Calculated properties

crystal, symmetry, method, result, lab value
ordered Ga0.5Al0.5N, P3m1, PBEsol, lattice constant a 3.148 Å; c-axis lattice parameter 5.100 Å; volumetric mass density 4.731 g cm⁻³; mean NN distance 1.910 Å; smallest first-neighbour distance of gallium 1.935 Å; maximum first-shell bond length around gallium 1.962 Å, -
half-Heusler GePdTi, -, PBEsol, average volume per atom 17.0 Å³ per atom, "GePdTi (P-62m): volume 15.52 Å³/atom (293 K, diffraction)"